First-principles data

* TiCl4 (P21/c): BEEF-vdW, with its ensemble's spread formation energy -1.77 eV per atom
* Nb-Ir compound Nb3Ir (Pm-3n): HSE06 formation energy -0.56 eV per atom
* mercurous sulphate (Hg2SO4) (P2/c): PET-OMat (a learned potential that was trained on PBE), at its own relaxed structure and not DFT's formation energy -0.94 eV per atom; vs lab value: formation enthalpy -1.1 eV/atom (298.15 K, CODATA evaluation of measurements)
* α-trizinc diphosphide: vdW-DF2 formation energy -0.24 eV per atom; vs lab value: formation enthalpy -159 kJ/mol (298 K, relative to white phosphorus)
* β-alumina (NaAl11O17): RPBE formation energy -2.75 eV per atom
* hambergite (BBe2HO4): r²SCANh formation energy -2.56 eV per atom
* cesium magnesium tin selenide (Cs2MgSn3Se8) (P2_12_12_1): PBE0 formation energy -0.87 eV per atom
* dinickel phosphide (Ni2P) (P-62m): RPBE formation energy -0.44 eV per atom; vs lab value: formation enthalpy -44 kcal/mol (298 K)
* perovskite potassium trifluorozincate (Pm-3m): revPBE+D3 formation energy -2.51 eV per atom
* cubic Laves phase Cr2Nb: MS2 formation energy 0.11 eV per atom; vs lab value: formation enthalpy -8.701 kJ/mol (drop solution calorimetry)
* tantalum(V) chloride (TaCl5) (C2/m): vdW-DF3-opt2 formation energy -1.54 eV per atom; vs lab value: formation enthalpy -859 kJ/mol, or -1.484 eV/atom (monoclinic, 298 K)
* potassium cadmium cyanide (K2Cd(CN)4) (Fd-3m): r²SCAN+D4 formation energy -0.11 eV per atom
* Heusler Pd2HfAl (Fm-3m): HSE06 formation energy -0.93 eV per atom
* B2 ZrRu (Pm-3m): r²SCAN formation energy -0.73 eV per atom; vs lab value: formation enthalpy -0.712 eV/atom (calorimetry)
* hexagonal chromium disilicide: HSEsol formation energy -0.19 eV per atom; vs lab value: formation enthalpy -80 kJ/mol (298 K)
* tetragonal thallium monoselenide (I4/mcm): RPBE formation energy -0.25 eV per atom; vs lab value: formation enthalpy -14.57 kcal/mol, or -0.3159 eV/atom (298 K)
* B2 YAu (Pm-3m): BLYP formation energy -0.99 eV per atom
* Lu-In compound Lu5In3 (P6_3/mcm): revPBE formation energy -0.33 eV per atom
* KVO3 (Pbcm): PBE+D3 formation energy -2.37 eV per atom; vs lab value: formation enthalpy -1170 kJ/mol (orthorhombic)
* manganese germanium phosphide (MnGeP2) (I-42d): MS2 formation energy -0.16 eV per atom
* AlB2-type scandium diboride (P6/mmm): optB88-vdW formation energy -0.89 eV per atom; vs lab value: formation enthalpy -307 kJ/mol (AlB2 type, solution calorimetry)
* Ta-Pt compound TaPt3 (P2_1/m): BEEF-vdW, with its ensemble's spread formation energy -0.68 eV per atom
* β-pyrochlore KO6Os2: PBE0 formation energy -1.09 eV per atom
* Cl7Nb3Se5 (P2_1/m): PBEsol formation energy -1.05 eV per atom
* B12Ga3IK3S12Sm (P6_322): PBE formation energy -0.82 eV per atom
* half-Heusler yttrium platinum antimonide: vdW-DF2 formation energy -1.17 eV per atom
* rutile magnesium difluoride (P4_2/mnm): vdW-DF2 formation energy -3.91 eV per atom; vs lab value: formation enthalpy -264 kcal/mol (298 K)
* caesium antimony bromide (Cs3Sb2Br9) (P-3m1): HSE06 formation energy -1.29 eV per atom
* cubic zirconium monocarbide: PBE formation energy -0.86 eV per atom; vs lab value: formation enthalpy -47 kcal/mol, or -1.02 eV/atom (single crystal, 298.15 K)
* spinel CuS4V2: revPBE formation energy -0.71 eV per atom
* B8Ce15N25 (R-3c): PBE0 formation energy -1.43 eV per atom
* Heusler Cu2NiSn: BEEF-vdW formation energy 0.05 eV per atom; vs lab value: Cu2NiSn (alloy, Fm-3m): formation enthalpy -56.39 kJ/mol (298 K, tin solution drop calorimetry)